Compound, Symmetry, Case, Theory, Mean atomic volume [A^3/atom], experimental value
InAlPSb, #25, -, MACE-MPA-0 (machine-learned potential), 27.6, -
α-CsSnBr3, -, "(111) biaxial strain, ε = -1.2%", PET-MAD-S 1.6 (machine-learned potential), 39.2, -
wurtzite CdTe, #186, initial structure: wurtzite, WC, 33.9, CdTe (F-43m): volume 34.01 Å³/atom (diffraction)
Sn7Si5, #156, under an applied pressure of 0.5 GPa, GGA-PBEsol, 27.7, -
ScCu2InO4, #12, [001] axis strained uniaxially by +1.5%, GGA-PBEsol, 13.3, -
CsCl-type LaMg, -, -, PBEsol+D3(BJ), 28.1, volume 31.17 Å³/atom (diffraction)
SeSi3O8, C2, -, MACE-MPA-0 (machine-learned potential), 15.1, -
Ba3ZrSn2O9, #65, "(001) biaxial strain, ε = -2.25%", rigid-ion Morse (force field), 13.9, -
tetragonal WSi2, -, "(100) biaxial strain, ε = -1.5%", PET-OMat-S (machine-learned potential), 13.4, unstrained WSi2 (I4/mmm): volume 13.48 Å³/atom (diffraction)
WTiMo2Te8, #25, -, rVV10, 26.9, -
K6OBr4, #167, -, GGA-PBE, 34.3, -
MgZnO2, #160, under an applied pressure of 2 GPa, PET-MAD-S 1.6 (machine-learned potential), 11.6, -
Pd2Si, P63/mmc, at 6 GPa, r²SCAN, 13.7, Pd2Si (P-62m) at ambient pressure: volume 13.94 Å³/atom (diffraction)
Ti4Co7Ge6, #229, -, PET-MAD-S 1.6 (machine-learned potential), 12.9, -
Hf3NbO8, #38, -, MACE-MPA-0 (machine-learned potential), 11.2, -
hexagonal La2O2S, P-3m1, -0.75% biaxial strain in the (0001) plane, MACE-MPA-0 (machine-learned potential), 19.7, unstrained La2O2S (P-3m1): volume 19.70 Å³/atom (diffraction)
Ir3Co7, #156, under an applied pressure of 2.5 GPa, PET-OMat-S (machine-learned potential), 12.1, -
hexagonal MnCoGe, -, "(0001) biaxial strain, ε = +2.4%", GGA-PBE, 12.8, -
PbSi4C5, #160, "(0001) biaxial strain, ε = -1.2%", PET-MAD-S 1.6 (machine-learned potential), 11.6, -
YSc3InN5, Cm, -0.5% biaxial strain in the (010) plane, GGA-PBEsol, 12.0, -
AuCuSn2, P-3m1, +1.5% uniaxial strain along [0001], PET-OMAD-S (machine-learned potential), 20.4, -
Pt4GeSi3, #31, "(010) biaxial strain, ε = +2.4%", GGA-PBEsol, 15.6, -
CrTi5ZrN7, #107, -, GGA-PBEsol, 9.6, -
TiSi3O8, #187, ordered P-6m2 structure with 30% unlike-atom pairs, GGA-PBEsol, 18.7, -